Simulation summary

- Mn2RhPt5 [Pbam]: r²SCAN μ0M 0.86 T, DOS spin polarization at EF 19 %
- BaAg2BiS4 [I-42m, #121]: r²SCAN+rVV10 spectral reflectance R(λ) at 450 nm 30 %, spectral reflectance R(λ) at 550 nm 33 %, spectral reflectance R(λ) at 633 nm 28 %, spectral reflectance R(λ) at 650 nm 26 %
- Nb6AlTe [Pm-3, #200]: r²SCAN imaginary part of the interband dielectric function at 3 eV 24, imaginary part of the interband dielectric function at 5 eV 10
- KMo3O6(PO4)2 [P21/m, #11]: r²SCAN+U cell volume per atom 14 Å3/atom; vs expt.: volume 13.54 Å³/atom (diffraction)
- Bi2S3 [C2/m]: r²SCAN+rVV10 heat of formation -0.4 eV atom⁻¹; vs expt.: Bi2S3 (orthorhombic, Pnma): formation enthalpy -143.1 kJ/mol (298 K)
- Li2CaHgCl6 [R3, #146]: r²SCAN+SOC spin splitting ΔEVB 3 meV, spin-orbit-induced spin splitting in the conduction band 0.00 meV
- LaIrAs [I41md, #109]: r²SCAN product of resistivity and electron mean free path along the least favourable axis 29.1 ×10⁻¹⁶ Ω m²
- ullmannite-type BiIrSe: r²SCAN electron occupation of the 4p subshell per selenium atom 4.4, occupied Se 4p band center relative to the valence band maximum -3.93 eV
- CuFe5(PO4)6 [R3, #146]: r²SCAN+U Vzz(Cu) 1.75 ×10²¹ V/m², EFG asymmetry parameter η at the Cu site 0.00, modulus of the copper nuclear quadrupole coupling e²Qq/h 9.33 MHz, highest pure quadrupole resonance frequency of copper 4.66 MHz
- BaAu2SnSe4 [Ama2, #40], 119Sn Mössbauer resonance: r²SCAN+rVV10 Sn IS vs. CaSnO3 or SnO2 1.76 mm/s, QS(Sn) 0.75 mm/s, Vzz(Sn) -8.27 ×10²¹ V/m², EFG asymmetry parameter η at the Sn site 0.79
- HfZrPd4In2 [P-6m2, #187]: r²SCAN heat of formation -0.7 eV atom⁻¹
- V5FeSi2 [P-4m2, #115]: r²SCAN cell volume per atom 12 Å3/atom